Ca2YBiO6 in #146 by r2SCAN meta-GGA → net magnetic moment 0.00 μB per atom
Bi2NiMnO6 (bismuth nickel manganese oxide) in #15 by r2SCAN+U → net magnetic moment 0.50 μB per atom [experimental value: Bi2NiMnO6 (monoclinic rock-salt ordered double perovskite, C2): saturation moment per atom 0.41 μB (ceramic, 5 K, SQUID magnetometry)]
Ti7V(CO3)16 in #2 by r2SCAN meta-GGA (remark: the magnetic order is undecided) → net magnetic moment 0.01 μB per atom
Zr2GaN in #194 by r2SCANh → net magnetic moment 0.00 μB per atom
UH2Br2 in C2/m by r2SCAN+rVV10 → net magnetic moment 0.40 μB per atom
Mg3Si4O10(O2) in Cc by r2SCAN meta-GGA → net magnetic moment 0.00 μB per atom
YAuTe2 in #8 by r2SCAN meta-GGA → net magnetic moment 0.00 μB per atom
In4Sb3As in #121 by r2SCAN+rVV10 → net magnetic moment 0.00 μB per atom
Co13Ni2 in #2 by r2SCAN meta-GGA → net magnetic moment 1.77 μB per atom
LaMoN3 in C2/c by r2SCAN meta-GGA → net magnetic moment 0.00 μB per atom
Nb3AlC2 in #194 by r2SCAN+rVV10 → net magnetic moment 0.00 μB per atom
Co2Nb4Te13 in #12 by r2SCAN+rVV10 → net magnetic moment 0.00 μB per atom
Fe7Ti5O18 in #1 by r2SCAN meta-GGA (remark: the magnetic order is undecided) → net magnetic moment 0.67 μB per atom
FeCuAl in P4/nmm by r2SCAN meta-GGA → net magnetic moment 0.77 μB per atom
D88 Zr5Si3 by DFT-LDA → net magnetic moment 0.00 μB per atom
WTc2As12 in #15 by r2SCAN meta-GGA → net magnetic moment 0.00 μB per atom
Ru4Rh3 in #176 by r2SCAN meta-GGA → net magnetic moment 0.00 μB per atom
Zn2Ge2As3P in #5 by r2SCAN meta-GGA → net magnetic moment 0.00 μB per atom
MoRu3 in P-6m2 by r2SCAN meta-GGA → net magnetic moment 0.00 μB per atom
AuCd-type NbPt by r2SCAN meta-GGA (remark: the magnetic order is undecided) → net magnetic moment 0.00 μB per atom
Sn7WO16 in Immm by DFT (PBEsol) (remark: the magnetic order is undecided) → net magnetic moment 0.03 μB per atom
RbCO2F in P21/m by r2SCAN meta-GGA → net magnetic moment 0.00 μB per atom
In31RhTe16S32 in P1 by r2SCAN+rVV10 (remark: the magnetic order is undecided) → net magnetic moment 0.03 μB per atom
Ho4Mg3Ni2 in #10 by r2SCAN meta-GGA (remark: 4f moments left out) → net magnetic moment 0.00 μB per atom